Simulation summary

Formula & Space group & Case & Functional & Remark & Ionization potential [eV] & measured \\
\hline
trigonal ordered GaTe0.5Se0.5 & P-3m1 & 2D form, 2 ML & PBE+D3(BJ) & doubtful & 5.5 & - \\
AlSb & - & (1 1 0) face, film thickness 8.8 Å & PBE & - & 4.9 & ionisation energy = 5.22 eV (single crystal, (110) face, 2e+17 carriers per cm³, 300 K, p-type, photoemission threshold) \\
AlTaO4 & C2/m & (110) surface, 3.6 Å film & LAK & - & 7.7 & - \\
tetragonal Sc3Y2N5 & I4/mmm & (1 1 0) face, film thickness 9.3 Å & PBEsol & - & 3.3 & - \\
HfSSe & P3m1 & sheet, 2 layers & HSE06@PBE & doubtful: the k-mesh, or the interpolation on it, may be too coarse & 6.1 & - \\
tetragonal MoBaS4 & I4_1/a & (0 0 1) face, film thickness 4.1 Å & HSE06@PBE & - & 6.5 & - \\
trigonal Al2GaSb3 & P3m1 & (11-20) face, film thickness 4.3 Å & SCAN & - & 5.2 & - \\
rhombohedral Tl3AsSe3 & R3m & (11-20) face, film thickness 9.8 Å & PBEsol & - & 4.7 & - \\
hexagonal Mg2PCl & P-6m2 & (11-20) face, film thickness 9.0 Å & LDA & - & 5.2 & - \\
monoclinic ordered Sn0.5Ge0.5Bi2Te4 & C2/m & 2D form, 1 monolayer & r2SCAN+rVV10 & - & 5.1 & - \\
Li2HfF6 & P-31m & (10-10) surface, 8.6 Å film & r2SCAN & - & 9.3 & - \\
rhombohedral YNa3Cl6 & R-3 & (11-20) face, film thickness 14.1 Å & PBEsol & - & 7.0 & - \\
Zn2STe & P3m1 & (11-20) surface, 8.1 Å film & PBEsol & - & 5.5 & - \\
ZnCaMg4Cl12 & - & 2D form & PBEsol & - & 8.0 & - \\
orthorhombic ZnMg2O3 & Immm & (0 0 1) face, film thickness 18.1 Å & SCAN & - & 4.6 & - \\
HfSn2S6 & - & sheet & PBE & - & 6.7 & - \\
ordered Sn0.4Ge0.6S1.4Se0.6 & - & 2D form & rSCAN & doubtful & 6.3 & - \\
MoSTe & Cm & sheet, 2 layers & LDA & - & 5.2 & - \\
Hg2SeTe & P3m1 & (11-20) surface, 9.1 Å film & r2SCAN & - & 5.5 & - \\
MgZn2Te3 & P3m1 & (11-20) surface, 4.4 Å film & HSE06@PBE & - & 6.1 & - \\
PbSe & - & (110) slab, ca. 9 Å thick, outermost lead exchanged for germanium & HSE06@PBE & - & 5.5 & - \\
GeSiO4 & P-421m & (100) surface, 6.5 Å film & PBE0@PBE & - & 10.3 & - \\
perovskite ZrBaS3 & - & (0 0 1) face, film thickness 10.4 Å & PBE & - & 5.7 & - \\
Zn5S2Se2Te & I-4m2 & (100) surface, 4.0 Å film & PBE+D3(BJ) & - & 5.2 & - \\
Ge5SiC2 & P3m1 & (11-20) surface, 7.2 Å film & PBE & - & 4.6 & - \\
4H-SnS2 & - & 2D form, 3 ML & LDA & - & 6.8 & SnS2 (P-3m1): ionisation energy = 6.44 eV (single crystal, 300 K, slight surface contamination, possible band bending, XPS) \\
trigonal AlInScN3 & P3m1 & (11-20) face, film thickness 9.4 Å & revPBE & - & 3.9 & - \\
Si & - & (1 1 1) face, 6.3 Å thick hydrogen-passivated film & HSE06@PBE & - & 5.3 & - \\
ZnO & P42/mnm & (100) surface, 5.6 Å film & PBE & - & 5.2 & ZnO (P63mc): ionisation energy = 8 eV (approximate) \\
PbCl2 & - & Te(Cl) in a sheet, with 7.14% tellurium & HSE06 & doubtful & 7.1 & - \\
rhombohedral ordered Mg0.25Zn0.75O & R-3m & (11-20) face, film thickness 7.6 Å & HSE03 & doubtful: the step to a band edge, which was taken from another method's bands, may not hold here & 5.5 & - \\
orthorhombic GeS & - & 2D form, 3 ML & r2SCAN+rVV10 & - & 5.1 & GeS (orthorhombic layered, Pnma): ionisation energy = 5.74 eV (XPS) \\